Computed values

When a neutral P vacancy (VP) (site 1 of 6) in trigonal InGa4AlP6 (#156) (36-atom cell) is calculated with DFT (PBE) (remark: doubtful: the moment doesn't fit the electron count, so bands are partly filled on this k-mesh), the M_tot per cell is 0.885 μB and the maximum site-projected spin moment is 0.137 μB.

When the (001) surface of galena (PbS) (Fm-3m) (11.8 Å film) is calculated with DFT (PBEsol), the electron affinity χ is 3.30 eV. When PbS (Fm-3m) is measured, the electron affinity is 4.6 eV (300 K).

We ran DFT (PBEsol) on SiC3 (P-4m2) and found that its ρ_calc is 3.349 g/cm³, its average nearest-neighbor distance is 1.685 Å, its average distance from C to its 4 nearest neighbors is 1.702 Å and its average distance from Si to its 4 nearest neighbors is 1.831 Å.

We ran DFT (PBE) on a neutral Ga vacancy (VGa) in A15 Mo3Ga (#223) (32-atom cell) and found that its electronic DOS in a window of about ±0.4 eV centered on the Fermi energy is 0.497 states/eV per atom.

We ran RPBE+D3 on orthorhombic In2B(001) (#58) (9.5 Å film) and found that its electronic DOS in a window of about ±0.2 eV centered on the Fermi energy is 0.423 states/eV per atom.

We ran DFT (PBEsol) on Cs2PbGeI4Br2 (I4/mmm) and found that its ρ_calc is 4.858 g/cm³, its average nearest-neighbor distance is 3.109 Å, its lattice parameter along the a axis is 8.562 Å, its c-axis length is 11.31 Å, its average distance from I to its 2 nearest neighbors is 3.027 Å and its average distance from Br to its 2 nearest neighbors is 2.828 Å.

When rhombohedral InAlO3 (#167) is calculated with HSEsol, the theoretical band gap is 3.48 eV.

When an isolated sheet of monoclinic ZrSnS4 (#10) (3 layers) is calculated with optB88-vdW, the vacuum work function is 6.66 eV.

When orthorhombic SrCaCu3O5 (#44) is calculated with RPBE (remark: doubtful), the electronic DOS in a window of about ±0.4 eV centered on the Fermi energy is 0.488 states/eV per atom.

When monoclinic Ta2O5 (#12) is calculated with MACE-MPA-0 (machine-learned potential), the atomic volume is 18.8 Å3/atom. In experiments on Ta2O5 (Pmmm), the volume is 12.73 Å³/atom (diffraction).

We ran r2SCANh on tetragonal ordered InP0.6Sb0.4(100) (#119) (8.7 Å film) and found that its theoretical band gap is 1.38 eV.

When a substitutional S impurity at the N site (SN) in cubic ordered Ga0.25Al0.75N (#215) (1 in 16) is calculated with DFT (PBEsol), the theoretical largest energy gap near the Fermi level is 2.465 eV and the theoretical HOMO-LUMO energy gap ΔE_HL is 0.000 eV. In the lab, Ga0.25Al0.75N (alloy, wurtzite, P63mc) shows a band gap of 5.25 eV (film, 300 K, deep-UV photoluminescence).

We ran DFT-LDA on zincblende CuCl(110) (#216) (5.6 Å film) and found that its electron affinity χ is 4.17 eV.

When a sheet of MoTe4Br (P-1) (2 layers) is calculated with r2SCAN+D3(BJ), the cleaving energy is 0.34 J/m2.

When trigonal WAlN2 (#156) is calculated with MACE-MPA-0 (machine-learned potential), the lowest optical phonon frequency at Γ (imaginary shown as negative) is 147.0 cm⁻¹.

We ran DFT (PBE) on a substitutional S impurity at the Sb site (SSb) (next to 2 Al, 1 Ga and 1 In) in monoclinic InGaAl2As2Sb2 (#6) (under +1.2% of biaxial strain in the (001) plane (on the ordered crystal's own axes), 25% S) and found that its theoretical HOMO-LUMO energy gap ΔE_HL is 0.000 eV.

When the (110) surface of Si2N2O (Cmc21) (18.7 Å film) is calculated with PBE+D3(BJ), the ionization energy is 6.47 eV.

When trigonal FeCl3 (#149) is calculated with DFT (PBEsol), the magnetization M is 1.25 μB/atom.

We ran MACE-MPA-0 (machine-learned potential) on As substituting for Se in a sheet of GaSe (1 in 18) and found that its substitution energy E_sub is 1.29 eV.

We ran DFT (PBEsol) on the (0001) surface of rhombohedral Bi (R-3m) (11.6 Å film) and found that its electronic DOS in a window of about ±0.2 eV centered on the Fermi energy is 0.180 states/eV per atom.

When a neutral Si vacancy (VSi) (next to 4 Si) in rhombohedral CSi3 (#160) (28-atom cell) is calculated with DFT (PBEsol) (remark: doubtful), the electronic DOS in a window of about ±0.4 eV centered on the Fermi energy is 0.175 states/eV per atom.

We ran BLYP+D3 on a substitutional Cd impurity at the Ga site (CdGa) (next to 1 Ga and 3 Se) in hexagonal ordered GaSe0.5S0.5 (#187) (1 in 16) (remark: doubtful: the moment doesn't fit the electron count, so bands are partly filled on this k-mesh) and found that its M_tot per cell is 0.521 μB and its maximum site-projected spin moment is 0.044 μB.

We ran DFT (PBEsol) on a substitutional Si impurity at the Al site (SiAl) in rhombohedral LaYAl2O6 (#155) (1 in 8) and found that its lattice parameter along the a axis is 5.282 Å, its c-axis length is 12.88 Å, its average nearest-neighbor distance at the 6-coordinate dopant site is 1.800 Å and its change in average atomic volume is -0.834 %.

When trigonal NbMoSSe3 (#156) is calculated with DFT-LDA (remark: doubtful), the electronic DOS in a window of about ±0.4 eV centered on the Fermi energy is 0.404 states/eV per atom.

We ran optB86b-vdW on an isolated sheet of monoclinic HfS3 (#11) (2 layers) and found that its electron affinity χ is 5.00 eV.

We ran PBE+D3(BJ) on monoclinic ordered Hf0.5Zr0.5Cl4 (#3) (remark: doubtful) and found that its CBM effective mass is 6.67 m_e.

We ran DFT (r2SCAN) on rhombohedral Ge2Si2C (#160) and found that its electronic DOS in a window of about ±0.4 eV centered on the Fermi energy is 0.124 states/eV per atom.

When orthorhombic In2AlP2Sb(010) (#44) (6.4 Å film) is calculated with DFT (r2SCAN), the surface formation energy is 0.72 J/m2.

We ran SevenNet-l3i5 (machine-learned potential) on monoclinic InGa5As3Sb3 (#8) and found that its atomic volume is 27.5 Å3/atom.

We ran DFT (r2SCAN) on orthorhombic TiB(010) (#62) (9.1 Å film) and found that its electronic DOS in a window of about ±0.2 eV centered on the Fermi energy is 0.559 states/eV per atom.

We ran HSEsol on a substitutional Fe impurity at the Mn site (FeMn) in hexagonal K6MnO4 (#186) (1 in 4) and found that its theoretical largest energy gap near the Fermi level is 0.748 eV, its theoretical HOMO-LUMO energy gap ΔE_HL is 0.253 eV, its M_tot per cell is 19 μB and its maximum site-projected spin moment is 3.884 μB.

When a neutral Zn vacancy in ZnFe2HfO6 (R3) (40-atom cell) is calculated with DFT (PBE), the M_tot per cell is 2 μB and the maximum site-projected spin moment is 3.534 μB.